Computed values

According to SevenNet-l3i5 (machine-learned potential), Cu$_3$Pt$_2$ (R-3m) (biaxially strained by +1.2% in the (0001) plane) has a V/N of 13.8 Å³/atom. According to r²SCAN, NiCu$_2$SiO$_4$ (P2/m) (remark: without LO-TO splitting) has a highest Γ-point phonon frequency of 796 cm⁻¹. At the r²SCAN+SOC level, ZnCu$_2$I$_2$Cl$_2$ (Cmm2) shows a V/N of 26.4 Å³/atom. At the HSE06 level, GaInSbN (P4/nmm) shows a formation energy per atom of 0.50 eV/atom. At the MACE-MPA-0 (machine-learned potential) level, Pt$_5$Ta (C2/m) (biaxially strained by +1.5% in the (001) plane) shows a V/N of 16.0 Å³/atom. At the PBEsol level, Ag$_2$RuZr (P4/mmm) shows a V/N of 16.4 Å³/atom. According to r²SCAN, LuPd2Ag (P4/mmm) (on the lattice of ScPd2Ag) (remark: without LO-TO splitting) has a highest Γ-point phonon frequency of 200 cm⁻¹. At the r²SCAN level, Mn2IrSn (F-43m) (remark: not the ground state) shows a lowest zone-center optical phonon frequency (negative if imaginary) of 123.1 cm⁻¹. At the HSE06 level, MgBaPO$_4$F (C2/c) shows a formation energy per atom of -3.05 eV/atom. At the HSE06 level, chalcopyrite CuBS$_2$ (under uniaxial strain of +1.5% in the [001] direction) shows a calculated E$_g$ of 2.89 eV. When unstrained CuBS2 (I-42d) is measured, the band gap is 3.61 eV (powder, UV-Vis diffuse reflectance). According to PBEsol, TlInZnSiTe4 (I222) (+1.5% uniaxial strain along [100]) (remark: without LO-TO splitting) has a highest Γ-point phonon frequency of 331 cm⁻¹. According to PBEsol, 15R-zinc monosulfide (+3.6% axial strain along [11-20] at fixed cross-section) has a static relative permittivity of 9.3. Measurements on unstrained ZnS (cubic, F-43m) find a static permittivity of 8.37 (single crystal, 298 K). At the r²SCAN level, Sn$_3$TiC$_4$ (P3m1) shows a V/N of 15.3 Å³/atom. According to r²SCAN, RhAuMnHf (F-43m) has a formation energy per atom of -0.54 eV/atom. At the PET-OMat-S (machine-learned potential) level, RhTiHf$_2$ (P4/mmm) (remark: without LO-TO splitting) shows a highest Γ-point phonon frequency of 226 cm⁻¹. According to HSE06, GaCu$_2$ScO$_4$ (P-3m1) (P = 4 GPa) has a calculated E$_g$^dir of 3.784 eV. At the PBEsol level, Sn$_4$NiIr (P4/mmm) shows a bulk elastic modulus of 112 GPa. According to PET-OMAD-S (machine-learned potential), antifluorite dimagnesium silicide (biaxially strained by +3% in the (110) plane) (remark: without LO-TO splitting) has a highest Γ-point phonon frequency of 275 cm⁻¹. When unstrained Mg2Si (Fm-3m) is measured, the highest zone-centre phonon is 266.9 cm⁻¹ (300 K, infrared-active TO mode). At the N12 level, Hf3TiIn (Imm2) (+1% uniaxial strain along [100]) shows an average DOS within approximately ±0.2 eV of the Fermi level of 1.377 states/eV per atom, a ΔE vs. the undeformed cell of 0.526 meV atom⁻¹ and a uniaxial normal stress (compression negative) of 0.949 GPa. According to LDA, B19 PtV has a V/N of 13.5 Å³/atom. Experiment gives PtV (P4/mmm) a volume of 14.08 Å³/atom (diffraction). At the SevenNet-0 (machine-learned potential) level, InB$_2$P$_3$ (P3m1) (remark: without LO-TO splitting) shows a highest Γ-point phonon frequency of 674 cm⁻¹. According to SOGGA11, BiSrLi (P6$_3$/mmc) has a V/N of 30.3 Å³/atom. At the HSE06 level, GaIn$_3$Ca$_2$Te$_8$ (Pm) (biaxially strained by +2.4% in the (010) plane) shows a calculated E$_g$ of 1.50 eV. At the PBEsol level, NbSi$_4$C$_5$ (P3m1) shows an average DOS within approximately ±0.2 eV of the Fermi level of 0.326 states/eV per atom.